Computed values

We ran MACE-MPA-0 (machine-learned potential) on nickel in #225 (+0.75% biaxial strain in the (111) plane) and found that its volume is 11.0 A^3/atom. In the lab, unstrained Ni (Fm-3m) shows a volume of 10.94 Å³/atom (293 K, diffraction). When Na2HgO2 in #139 (+0.8% biaxial strain in the (001) plane) is calculated with PW91 (remark: doubtful), the harmonic mean of the directional hole effective masses is 1.942 m₀. We ran HSE06@PBE on GeSiC2 in R3m and found that its theoretical energy band gap is 2.27 eV. When In3GaAlN5 in #160 is calculated with MACE-MPA-0+D3(BJ) (machine-learned potential), the isotropic shear modulus μ (Hill approximation) is 52.43 GPa, the Young's modulus (Voigt–Reuss–Hill average) is 138.3 GPa, the elastic stiffness coefficient c11 is 206.4 GPa, the elastic stiffness coefficient c12 is 83.63 GPa, the elastic stiffness coefficient c13 is 75.16 GPa and the elastic stiffness coefficient c33 is 271.1 GPa. We ran SevenNet-l3i5 (machine-learned potential) on a nanosheet of zirconium(IV) sulfide and found that its average in-plane Young's modulus of the sheet is 61.70 N/m. We ran GGA-PBE on Cr3MoO12 in #75 (remark: doubtful) and found that its density of states within about 0.4 eV of the Fermi energy is 0.095 states/eV per atom. We ran rev-vdW-DF2 on MgSnSeTe in #187 (at 1 GPa) and found that its density of states within about 0.2 eV of the Fermi energy is 0.554 states/eV per atom. When a nanosheet of GaBCO is calculated with AM05 (remark: without LO-TO splitting), the maximum zone-center phonon frequency (no LO-TO splitting) is 1003 1/cm. We ran HSE03 on a nanosheet of NiClI and found that its magnetization M is 0.67 Bohr magnetons per atom. When InGaS2 in R3m is calculated with PBE+D3(BJ), the lowest Γ-point phonon frequency excluding acoustic modes (imaginary reported as negative) is 56.21 1/cm. We ran PET-MAD-S 1.6 (machine-learned potential) on Cd5S2Se2Te in #119 and found that its volume is 28.6 A^3/atom. When Dy6Gd4Si17 in #44 is calculated with PBE+U, the a is 8.341 angstrom, the lattice parameter b is 19.31 angstrom and the c-axis lattice parameter is 6.699 angstrom. When InGaP2 in Pmmn is calculated with PET-OMat-S (machine-learned potential), the volume is 22.8 A^3/atom. When Fe2RuNiB2 in Fmm2 is calculated with revPBE (remark: doubtful: it includes the strain energy of another functional's geometry), the E_form is -0.18 eV atom⁻¹. When tantalum monocarbide in #194 is calculated with MACE-MPA-0 (machine-learned potential), the isotropic shear modulus μ (Hill approximation) is 67.85 GPa, the Young's modulus (Voigt–Reuss–Hill average) is 188.5 GPa, the elastic stiffness coefficient c11 is 348.2 GPa, the elastic stiffness coefficient c12 is 307.8 GPa, the elastic stiffness coefficient c13 is 158.3 GPa and the elastic stiffness coefficient c33 is 622.5 GPa. In the lab, TaC (Fm-3m) shows a shear modulus of 216 GPa (room-temperature experiment of Brown et al. 1966) and a Young's modulus of 560 GPa. We ran r²SCAN on Ti3Nb2N5 in #71 (+2% biaxial strain in the (001) plane, other dimensions held) and found that its mean NN distance is 2.154 angstrom, its shortest N–neighbor distance in the first coordination shell is 2.137 angstrom and its longest N bond length in the first coordination shell is 2.234 angstrom.